DFT results

PBE+D3(BJ) gives rhombohedral CdGeN₂ in R3̄m (remark: without LO-TO splitting) a maximum zone-center phonon frequency (no LO-TO splitting) of 594 cm-1.
PBEsol predicts that hexagonal MoP (under an applied pressure of 6 GPa) (remark: without LO-TO splitting) has a maximum zone-center phonon frequency (no LO-TO splitting) of 430 cm-1. Experimentally, MoP (P-6m2) at ambient pressure has a highest zone-centre phonon of 409 cm⁻¹ (single crystal, Raman at room temperature).
PBEsol gives SeZn ((001)-plane biaxial strain: +2.4%, cell clamped out of plane) (remark: without LO-TO splitting) a maximum zone-center phonon frequency (no LO-TO splitting) of 192 cm-1. As measured, unstrained SeZn (zincblende, F-43m) has a highest zone-centre phonon of 207 cm⁻¹ (Raman scattering).
PBEsol gives CsCl-type MgY (uniaxial [110] strain of +2.4%) (remark: without LO-TO splitting) a maximum zone-center phonon frequency (no LO-TO splitting) of 232 cm-1.